First-principles data

According to r²SCAN, titanium replacing iron (next to 2 Fe and 6 Si) in trigonal Fe2Si (P-3m1, No. 164) (1 out of 24) (remark: doubtful) has a DOS near EF (about ±0.4 eV) of 0.473 states/eV per atom, a spin polarisation in the vicinity of the Fermi level of 7.01 %, a net magnetic moment of the simulation cell (spin only) of 26.3 μ_B and a maximum atom-resolved spin moment of 2.788 μ_B.
At the PBEsol level, triclinic AuSiAs (P1, No. 1) shows a calculated max. energy gap near EF of 0.327 eV and a calculated HOMO-LUMO energy gap ΔEHL of 0.327 eV.
According to r²SCAN+SOC, neutral interstitial oxygen in cubic Hf4O (Pm-3m, No. 221) (supercell of 40 atoms, under hafnium-rich conditions) (remark: doubtful: it includes the strain energy of another functional's geometry) has an energy of formation of 0.39 eV.
According to N12, vanadium replacing chromium in tetragonal Sc2CrIr5B2 (P4/mbm, No. 127) (1 out of 4) has a DOS near EF (about ±0.4 eV) of 0.505 states/eV per atom, a spin polarisation in the vicinity of the Fermi level of 43.74 % and a maximum atom-resolved spin moment of 2.529 μ_B.
According to PET-OMat-S (machine-learned potential), Rb2NiCl5 (I4mm) has a heat of formation of -1.45 eV/atom.
According to HSE06, a neutral aluminum antisite on the gallium site (site 1 of 2) in tetragonal InGa6AlN8 (P-4m2, No. 115) (vs. pure elements, 32 atoms/cell) (remark: doubtful: it includes the strain energy of another functional's geometry) has an energy of formation of -1.84 eV.
At the r²SCAN level, tetragonal CaSc4Ni5 (P4/mmm, No. 123) shows a heat of formation of -0.38 eV/atom.
According to PBEsol, HfTiNi2Ge4 (P4mm) has a DOS near EF (about ±0.4 eV) of 0.654 states/eV per atom.
At the r²SCAN level, aluminum replacing nickel (site 3 of 3) in rhombohedral Ba6Ni5O15 (R32, No. 155) (1 out of 5) shows a unit cell dimension a of 9.981 Å, a cell parameter along the c axis of 12.66 Å, an average nearest-neighbor distance at the 6-coordinate dopant site of 1.899 Å and a volumetric strain based on volume per atom of 0.385 %.
At the rev-vdW-DF2 level, a free-standing 2D crystal of monoclinic Hf2ZrS4Te2 (C2/m, No. 12) (layer number N = 1) shows an IP of 5.12 eV.
According to r²SCAN+rVV10, manganese replacing vanadium in trigonal TiVMo2N4 (P3m1, No. 156) (1 out of 4) (remark: doubtful: the cells may differ in a second way, such as a distortion that only some of them made, so their differences needn't come from the stated change) has a DOS near EF (about ±0.4 eV) of 0.448 states/eV per atom.
According to GAM, the (001) surface of AgCu (P21/m) (6.0 Å film) (remark: doubtful: it includes the strain energy of another functional's geometry) has a surface formation energy of 0.97 J/m².
According to r²SCAN+D3(BJ), monoclinic Sr2Nb2O7 (C2/m, No. 12) has a volume per atom of 17.7 Å³/atom. In experiments on Sr2Nb2O7 (Cmc21), the volume is 13.58 Å³/atom (diffraction).
At the MACE-MPA-0 (machine-learned potential) level, a neutral Nb vacancy (site 5 of 6) in Nb6WC2N5 (P1) (28-atom cell, from the pure elements) shows an energy of formation of 3.27 eV.
According to HSE06, orthorhombic Cu2GeSe3 (Cmc21, No. 36) has a calculated Eg of 0.94 eV. Experiment gives Cu2GeSe3 (Imm2) a band gap of 0.8 eV (thermal gap).
At the HSE06 level, phosphorus replacing nitrogen (next to 3 Hf and 3 Zr) in monoclinic Hf3ZrC3N (Cm, No. 8) (1 out of 6) shows a DOS near EF (about ±0.4 eV) of 0.128 states/eV per atom.